Ca2 S4 Th1 (space group Cmmm), -1.5% uniaxial strain parallel to [001] by PET-MAD-S 1.6 (machine-learned potential) → cell volume per atom 27 A^3/atom
SeO2 (space group P42/mbc), -3% biaxial strain in the (001) plane by r²SCAN+D3(BJ) → cell volume per atom 14 A^3/atom [measured: unstrained SeO2 (P42/mbc): volume = 14.65 Å³/atom (173 K, diffraction)]
hexagonal close-packed Pb, initial structure: hcp by DFT-r2SCAN → cell volume per atom 31 A^3/atom [measured: volume = 29.31 Å³/atom (diffraction)]
RbK2ReO4 (space group I-4), +0.8% biaxial strain in the (001) plane by DFT-HSE06 → cell volume per atom 20 A^3/atom
S1 Se1 Te2 Zn4 (space group Cm), -3% uniaxial strain parallel to [010] by N12 → cell volume per atom 24 A^3/atom
Hg2 Mg2 P4 Sr3 (space group P-3m1) by PET-OMAD-S (machine-learned potential) → cell volume per atom 24 A^3/atom
Hg3 K3 Rb3 Se1 Te2 (space group Imm2) by BEEF-vdW → cell volume per atom 40 A^3/atom
La1 Ni1 O2 (space group P4/mmm), ε_biax = -2.4% in the (001) plane by HSEsol (remark: doubtful) → cell volume per atom 12 A^3/atom
Mo1 Ta3 (space group Cmmm) by DFT-PBEsol → cell volume per atom 17 A^3/atom
As2 Ga3 In1 N2 (space group R3m) by DFT-r2SCAN → cell volume per atom 18 A^3/atom
ordered HgSe0.125Te0.875 (space group P-4m2) by DFT-PBEsol → cell volume per atom 34 A^3/atom
Rh3Al5 (space group P4mm) by DFT-r2SCAN → cell volume per atom 15 A^3/atom